{"compound": "Zn3CuPt(001)", "space_group": "C2/c", "system": "8.7 Å thick", "method": "DFT (PBEsol)", "work function Φ [eV]": 4.81}
{"compound": "CuPtSb", "space_group": "F-43m", "system": "(110) surface, 12.9 Å film", "method": "MGGAC", "work function Φ [eV]": 4.94}
{"compound": "ZnSrLiF6(11-20)", "space_group": "P312", "system": "5.1 Å thick", "method": "DFT-LDA", "work function Φ [eV]": 8.84}
{"compound": "CuLuSi(11-20)", "space_group": "P6_3/mmc", "system": "8.1 Å thick", "method": "r2SCAN+SOC", "work function Φ [eV]": 3.91}
{"compound": "Al3NiPt2Hf3(10-10)", "space_group": "P-62m", "system": "6.1 Å thick", "method": "r2SCAN meta-GGA", "work function Φ [eV]": 4.05}
{"compound": "ZnSc2N(001)", "space_group": "Cmcm", "system": "8.8 Å thick", "method": "DFT (PBEsol)", "work function Φ [eV]": 3.48}
{"compound": "FeNaP(101)", "space_group": "P4/nmm", "system": "13.1 Å thick", "method": "DFT (PBEsol)", "work function Φ [eV]": 4.08}
{"compound": "TiSi", "space_group": "Cmmm", "system": "(010) surface, 8.3 Å film", "method": "r2SCAN meta-GGA", "work function Φ [eV]": 3.52}
{"compound": "Zn2Au2YMg(11-20)", "space_group": "P-3m1", "system": "8.9 Å thick", "method": "HSE06 hybrid DFT", "work function Φ [eV]": 4.14}
{"compound": "Pt4S3Se5", "system": "In on the Pt site (In_Pt) (site 3 of 4) in a sheet, sublattice concentration 1/12", "method": "r2SCAN meta-GGA", "remark": "doubtful", "work function Φ [eV]": 5.83}
{"compound": "PtZrSi2(001)", "space_group": "Cmcm", "system": "3.9 Å thick", "method": "r2SCAN meta-GGA", "work function Φ [eV]": 4.44}
{"compound": "CuTa(001)", "space_group": "P4/nmm", "system": "15.1 Å thick", "method": "DFT (PBEsol)", "work function Φ [eV]": 5.26}
{"compound": "V5Ge(010)", "space_group": "Cmmm", "system": "6.1 Å thick", "method": "HSEsol+SOC", "work function Φ [eV]": 4.99}
{"compound": "MoTi3C4(100)", "space_group": "I4/mmm", "system": "10.7 Å thick", "method": "DFT (PBEsol)", "work function Φ [eV]": 4.01}
{"compound": "In2SeS", "system": "neutral In monovacancy (V_In) (next to 1 In, 2 S and 1 Se) in a sheet, supercell of 32 atoms", "method": "WC", "remark": "doubtful", "work function Φ [eV]": 5.97}
{"compound": "Ni2CoTa", "system": "(100)-oriented slab, ca. 7 Å thick, outermost cobalt exchanged for ruthenium", "method": "DFT (PBEsol)", "work function Φ [eV]": 4.68}
{"compound": "BaAg2Ge2", "space_group": "I4/mmm", "system": "(100) surface, 6.8 Å film", "method": "optPBE-vdW", "work function Φ [eV]": 3.84}
{"compound": "Sn4SbP2(10-11)", "space_group": "R-3m", "system": "10.5 Å thick", "method": "HISS", "work function Φ [eV]": 4.67}
{"compound": "TaWMo2", "system": "(010) film, about 9 Å thick (on the ordered crystal's own axes)", "method": "HISS+SOC", "work function Φ [eV]": 4.81}
{"compound": "LaCu2P2", "space_group": "I4/mmm", "system": "(101) surface, 11.0 Å film", "method": "HISS", "work function Φ [eV]": 5.08}
{"compound": "rocksalt zirconium(III) nitride(001)", "system": "9.1 Å thick", "experiment": "ZrN (Fm-3m): work function 3.9 eV", "method": "MVS", "work function Φ [eV]": 1.86}
{"compound": "AgAuSc(110)", "space_group": "I4mm", "system": "7.4 Å thick", "method": "HSE06 hybrid DFT", "work function Φ [eV]": 4.08}
{"compound": "AgAuTiMg(110)", "space_group": "F-43m", "system": "6.8 Å thick", "method": "DFT (PBEsol)", "work function Φ [eV]": 4.11}
{"compound": "Sc2HfIn3", "space_group": "P4/mmm", "system": "(110) surface, 8.9 Å film", "method": "r2SCAN meta-GGA", "work function Φ [eV]": 3.79}
{"compound": "MoWNbTa", "system": "(110)-oriented slab, ca. 9 Å thick, outermost molybdenum exchanged for ruthenium", "method": "DFT (PBEsol)", "work function Φ [eV]": 4.57}
{"compound": "NbMoO4", "space_group": "I-4m2", "system": "(100) surface, 4.0 Å film", "method": "HSE12s+SOC", "work function Φ [eV]": 4.19}
{"compound": "MgHfNi2Bi2", "space_group": "I-42d", "system": "(110) surface, 6.5 Å film", "method": "MS1", "remark": "doubtful", "work function Φ [eV]": 4.05}
{"compound": "Zr4AgZn", "space_group": "P4/mmm", "system": "(110) surface, 9.2 Å film", "method": "BEEF-vdW", "work function Φ [eV]": 4.15}
{"compound": "TiSi2-type Al2Ru(001)", "system": "4.4 Å thick", "method": "DFT (PBEsol)", "work function Φ [eV]": 4.59}
{"compound": "ZnIr2V(110)", "space_group": "P4/mmm", "system": "9.9 Å thick", "method": "HSEsol", "work function Φ [eV]": 5.13}
{"compound": "Al3Ag(110)", "space_group": "P4/nmm", "system": "8.1 Å thick", "method": "r2SCAN+SOC", "work function Φ [eV]": 4.51}
{"compound": "2H-tantalum disulphide", "system": "nanosheet, N = 3 layers", "experiment": "TaS2 (P63/mmc): work function 5.6 eV", "method": "r2SCAN+D3(BJ)", "work function Φ [eV]": 6.08}